Formula; Space group; System; Theory; Remark; Result; expt.
Ga₃PBiSb; Imm2; -; PET-OMat-S (machine-learned potential); without LO-TO splitting; ω_max(Γ) 290 cm-1; -
wurtzite AlAs; P6₃mc; +1.5% biaxial strain in the (0001) plane; PBE+D2; -; volume per atom 23 Å3/atom; unstrained AlAs (F-43m): volume = 22.67 Å³/atom (diffraction)
In2GeSiO7; Cm; -1.5% biaxial strain in the (001) plane; DFT (PBEsol); -; "a-axis length 6.501 Å; unit-cell parameter b 8.639 Å; unit-cell parameter c 4.908 Å; density 5.432 g/cm³; average nearest-neighbour interatomic distance 1.761 Å; shortest bond length from In to its first coordination sphere 2.081 Å"; -
SnAl2GeO6; R3; -; HSE06@PBE; -; computed Eg 2.4 eV; -
LuYZrTa; Pmm2; -; SevenNet-l3i5 (machine-learned potential); -; volume per atom 25 Å3/atom; -
CuAu-ordered Ga2PAs; P-4m2; -1% biaxial strain in the (100) plane; HSE06@PBE; -; computed Eg 1.7 eV; unstrained Ga2PAs (alloy, F-43m): band gap = 2.0 eV (300 K)
GaAl₂P₃; Cmc2₁; Cmc21 order with 56% unlike pairs; MACE-MPA-0 (machine-learned potential); -; formation enthalpy -0.6 eV per atom; -
Co4HfNbSi4; Cmmm; +1.6% biaxial strain in the (010) plane; MACE-MPA-0 (machine-learned potential); -; "strain-induced change in total energy 5.683 meV atom⁻¹; mean in-plane stress σ∥ (positive = tensile) 4.186 GPa"; -
NaBiZr₂O₆; R3; -; MACE-MPA-0 (machine-learned potential); -; volume per atom 14 Å3/atom; -
ordered Hf₀.₂₅Zr₀.₇₅Se₂; Amm2; -; DFT (PBE); -; CBM effective mass 0.57 m_e; -
BaSe3; P-421m; -; vdW-DF-cx; without LO-TO splitting; ω_max(Γ) 224 cm-1; -
ordered CoSe₀.₅S₀.₅; P6̄m2; -; DFT (PBEsol); -; bulk modulus 169 GPa; -
Al₂SSe₂; P3m1; at 3 GPa; vdW-DF-cx; -; computed min. direct gap 1.365 eV; -
TiGeSi; F222; +3% uniaxial strain along [100]; CHGNet 0.3.0 (machine-learned potential); -; "strain-induced change in total energy 4.145 meV atom⁻¹; σ (uniaxial, tension positive) 3.530 GPa"; -
MnNiAsBr; P3m1; at 8 GPa; DFT (PBEsol); -; "DOS within ~0.2 eV of EF 0.506 states/eV per atom; Fermi-surface average of vF 2.868 10⁵ m/s; spin polarisation near the Fermi level 28.07 %; maximum site-projected spin moment 3.002 μB"; -
NbV2MoS6; R3; +1.5% biaxial strain in the (0001) plane; DFT (PBEsol); -; perpendicular strain ε⊥ along the (0001) normal -1.675 %; -
GaAs; F-43m; on the lattice of GaP; PBE0; -; computed min. direct gap 2.576 eV; unstrained GaAs (sphalerite, F-43m): band gap = 1.43 eV (at Γ)
TaW₂MoSe₈; P3m1; -2.4% biaxial strain in the (0001) plane; PBE+D3(BJ); -; perpendicular strain ε⊥ along the (0001) normal 0.926 %; -
Pb₂MgSeTe₂; P3̄m1; on the lattice of Pb2CdSeTe2; DFT (PBE); -; computed min. direct gap 0.766 eV; -
LiNbO2; P-6m2; -; DFT (PBEsol); doubtful: it includes the strain energy of another functional's geometry; relative energy vs. P63/mmc ordering 566.8 meV atom⁻¹; -
RuCoAl2; P4/mmm; -; LAK; -; "DOS within ~0.2 eV of EF 0.432 states/eV per atom; Fermi-surface average of vF 4.989 10⁵ m/s"; -
ordered Ba₀.₅Sr₀.₅TiO₃; I4mm; +1.2% biaxial strain in the (001) plane; DFT (PBEsol); -; CBM effective mass 0.58 m_e; -
VFe₃N; P4/mmm; -1.5% biaxial strain in the (110) plane; DFT (PBEsol); doubtful; "a-axis length 3.655 Å; unit-cell parameter c 3.775 Å; density 7.656 g/cm³; average nearest-neighbour interatomic distance 1.984 Å; shortest bond length from V to its first coordination sphere 1.888 Å; longest V–neighbour distance in the first coordination sphere 1.888 Å"; -
ordered WSe₁.₇₅Te₀.₂₅; P3m1; -; PBE0@PBE; -; computed min. direct gap 2.460 eV; -